Task: estimate the r2SCAN result for Cr$_{2}$BaP$_{2}$ in I4/mmm (remark: With all its spins parallel, the crystal lies 129 meV per spin above this order in r2SCAN, which is far more than in the model. So its spins don't follow the model, and none of these values can be relied on).
Answer: AFM–PM transition temperature T$_{N}$ 548 K, molecular-field ordering temperature 958 K, T$_{CW}$ 776 K, magnon bandwidth 458 meV and maximum magnon velocity 19 km/s

Task: estimate the r2SCAN result for Co$_{2}$TiMg in Fm$\bar{3}$m.
Answer: AFM–PM transition temperature T$_{N}$ 409 K, molecular-field ordering temperature 497 K, T$_{CW}$ -118 K, magnon bandwidth 426 meV, maximum magnon velocity 120 km/s and minimum spin-wave velocity 86 km/s

Q: What does r2SCAN give for PtNiCoTa in Pmmm (remark: The state that began with all its spins parallel has lost its moments, and lies 11 meV per spin above this order in r2SCAN, which is far less than parallel spins do in the model. So its spins don't follow the model, and none of these values can be relied on)?
A: The AFM–PM transition temperature T$_{N}$ is 136 K, the molecular-field ordering temperature is 189 K, the magnon bandwidth is 159 meV and the minimum spin-wave velocity is 51 km/s.

Experiment gives Mn2CaO4 (marokite, Pbcm) a Néel temperature of 220 K.
Q: What does r2SCAN give for Mn$_{2}$CaO$_{4}$ in Fddd?
A: The AFM–PM transition temperature T$_{N}$ is 103 K, the molecular-field ordering temperature is 231 K, the T$_{CW}$ is -352 K, the magnon bandwidth is 38 meV, the maximum magnon velocity is 13 km/s and the minimum spin-wave velocity is 5.4 km/s.

Task: estimate the r2SCAN result for Sc2ZrGa4 in Immm.
Answer: AFM–PM transition temperature T$_{N}$ 96 K

Task: estimate the r2SCAN result for RuBa$_{2}$O$_{5}$ in P4/mmm.
Answer: AFM–PM transition temperature T$_{N}$ 79 K, T$_{CW}$ -25 K, maximum magnon velocity 23 km/s and minimum spin-wave velocity 7.8 km/s

Task: estimate the r2SCAN result for GaCoHf$_{2}$ in P2$_{1}$/m (remark: The state that began with all its spins parallel has lost its moments, and lies 20 meV per spin above this order in r2SCAN, which is far less than parallel spins do in the model. So its spins don't follow the model, and none of these values can be relied on).
Answer: AFM–PM transition temperature T$_{N}$ 101 K and T$_{CW}$ -239 K

Task: estimate the r2SCAN result for KLiMnN2 in C2/m.
Answer: AFM–PM transition temperature T$_{N}$ 170 K and T$_{CW}$ -123 K

Q: What does r2SCAN give for trichromium dicarbide in Pnma (remark: The state that began with all its spins parallel has lost its moments, and lies 50 meV per spin above this order in r2SCAN, which is far less than parallel spins do in the model. So its spins don't follow the model, and none of these values can be relied on)?
A: The AFM–PM transition temperature T$_{N}$ is 268 K, the molecular-field ordering temperature is 444 K and the T$_{CW}$ is -473 K.

Q: What does r2SCAN give for RhCr in Cmmm?
A: The AFM–PM transition temperature T$_{N}$ is 1020 K and the maximum magnon velocity is 79 km/s.

Q: What does r2SCAN give for PtRhNiV in I$\bar{4}$m2?
A: The AFM–PM transition temperature T$_{N}$ is 142 K, the molecular-field ordering temperature is 159 K and the T$_{CW}$ is 106 K.

Q: What does r2SCAN give for MnBa$_{2}$As$_{2}$ in Ibam?
A: The AFM–PM transition temperature T$_{N}$ is 64 K, the molecular-field ordering temperature is 573 K and the T$_{CW}$ is -660 K.

Task: estimate the r2SCAN result for ZnRuCoNb in F$\bar{4}$3m (remark: The state that began with all its spins parallel has moments of quite other sizes, and lies 22 meV per spin above this order in r2SCAN, which is far less than in the model. So its spins don't follow the model, and none of these values can be relied on).
Answer: AFM–PM transition temperature T$_{N}$ 99 K, molecular-field ordering temperature 166 K and minimum spin-wave velocity 44 km/s

Q: What does r2SCAN give for Ga$_{3}$V$_{4}$ in I4/mmm (remark: The state that began with all its spins parallel has lost its moments, and lies 41 meV per spin above this order in r2SCAN, which is far less than parallel spins do in the model. So its spins don't follow the model, and none of these values can be relied on)?
A: The AFM–PM transition temperature T$_{N}$ is 491 K, the molecular-field ordering temperature is 881 K and the T$_{CW}$ is -507 K.

Task: estimate the r2SCAN result for PaCrSr$_{2}$S$_{6}$ in P2$_{1}$/c.
Answer: AFM–PM transition temperature T$_{N}$ 17 K, molecular-field ordering temperature 24 K, magnon bandwidth 5.6 meV, maximum magnon velocity 4.1 km/s and minimum spin-wave velocity 1.7 km/s

Q: What does r2SCAN give for Al$_{8}$Mn$_{4}$Yb in I4/mmm (remark: With all its spins parallel, the crystal lies 24 meV per spin above this order in r2SCAN, which is far less than in the model. So its spins don't follow the model, and none of these values can be relied on)?
A: The AFM–PM transition temperature T$_{N}$ is 461 K, the molecular-field ordering temperature is 776 K, the T$_{CW}$ is -731 K, the magnon bandwidth is 269 meV, the maximum magnon velocity is 96 km/s and the minimum spin-wave velocity is 35 km/s.

Q: What does r2SCAN give for Al$_{2}$TaSc in Pmmm?
A: The AFM–PM transition temperature T$_{N}$ is 67 K, the molecular-field ordering temperature is 203 K, the magnon bandwidth is 504 meV, the maximum magnon velocity is 21 km/s and the minimum spin-wave velocity is 9.0 km/s.

Task: estimate the r2SCAN result for GaMnZr$_{2}$ in P4/mmm.
Answer: AFM–PM transition temperature T$_{N}$ 913 K, molecular-field ordering temperature 1130 K, T$_{CW}$ 867 K, magnon bandwidth 273 meV and maximum magnon velocity 35 km/s

When Bi2MnEu (I4/mmm) is measured, the Néel temperature is 315 K (for Mn, roughly, of the Mn moments, by magnetic susceptibility, on a single crystal).
Q: What does r²SCAN+U give for Bi$_{2}$MnEu in I4/mmm?
A: The AFM–PM transition temperature T$_{N}$ is 205 K and the molecular-field ordering temperature is 643 K.

Task: estimate the r2SCAN result for IrRhCr$_{2}$ in Pmm2.
Answer: AFM–PM transition temperature T$_{N}$ 695 K and magnon bandwidth 338 meV

Q: What does r2SCAN give for Pt$_{3}$Ni$_{2}$La in P6/mmm?
A: The AFM–PM transition temperature T$_{N}$ is 79 K, the molecular-field ordering temperature is 91 K and the magnon bandwidth is 119 meV.

Task: estimate the r2SCAN result for CuNi$_{2}$CoSc$_{4}$ in R$\bar{3}$m.
Answer: AFM–PM transition temperature T$_{N}$ 353 K, molecular-field ordering temperature 384 K, T$_{CW}$ -52 K and magnon bandwidth 318 meV

Q: What does r2SCAN give for Fe$_{4}$CaSi$_{6}$ in I$\bar{4}$2m?
A: The AFM–PM transition temperature T$_{N}$ is 95 K, the molecular-field ordering temperature is 201 K, the T$_{CW}$ is -353 K, the magnon bandwidth is 371 meV, the maximum magnon velocity is 95 km/s and the minimum spin-wave velocity is 53 km/s.

Task: estimate the r2SCAN result for NiTeSe2 in R-3m.
Answer: AFM–PM transition temperature T$_{N}$ 146 K, molecular-field ordering temperature 164 K and magnon bandwidth 121 meV

Q: What does r2SCAN give for MnKSb in P4/nmm?
A: The AFM–PM transition temperature T$_{N}$ is 212 K and the maximum magnon velocity is 25 km/s.

Task: estimate the r2SCAN result for Al$_{2}$ZrSc$_{4}$ in R$\bar{3}$m.
Answer: AFM–PM transition temperature T$_{N}$ 65 K

Task: estimate the r2SCAN result for AuV in C2/m (remark: The state that began with all its spins parallel has moments of quite other sizes, and lies 33 meV per spin above this order in r2SCAN, which is far less than in the model. So its spins don't follow the model, and none of these values can be relied on).
Answer: AFM–PM transition temperature T$_{N}$ 478 K

In the lab, CaMnO3 (perovskite, Pnma) shows a Néel temperature of 125 K (approximate, G-type order).
Task: estimate the r2SCAN result for calcium manganese oxide in Imma.
Answer: AFM–PM transition temperature T$_{N}$ 90 K, molecular-field ordering temperature 138 K, T$_{CW}$ -204 K, magnon bandwidth 30 meV and maximum magnon velocity 9.5 km/s

As measured, FeOF (rutile, P42/mnm) has a Néel temperature of 315 K (approximate, Mössbauer).
Task: estimate the r2SCAN result for iron(III) oxyfluoride in Pnma.
Answer: AFM–PM transition temperature T$_{N}$ 381 K and molecular-field ordering temperature 883 K

Task: estimate the r2SCAN result for Ta6FeIn in Pm-3.
Answer: AFM–PM transition temperature T$_{N}$ 210 K, molecular-field ordering temperature 333 K, T$_{CW}$ -389 K, magnon bandwidth 77 meV and maximum magnon velocity 24 km/s

Q: What does r2SCAN give for copper metagermanate in R$\bar{3}$?
A: The AFM–PM transition temperature T$_{N}$ is 99 K, the molecular-field ordering temperature is 172 K, the T$_{CW}$ is -145 K, the magnon bandwidth is 103 meV, the maximum magnon velocity is 35 km/s and the minimum spin-wave velocity is 26 km/s.

In experiments on Mo2FeS4 (Cc), the Néel temperature is 110 K (for Fe, of the Fe moments, on a powder).
Task: estimate the r2SCAN result for Mo$_{2}$FeS$_{4}$ in C2/c.
Answer: AFM–PM transition temperature T$_{N}$ 56 K, molecular-field ordering temperature 191 K, magnon bandwidth 30 meV, maximum magnon velocity 8.6 km/s and minimum spin-wave velocity 1.9 km/s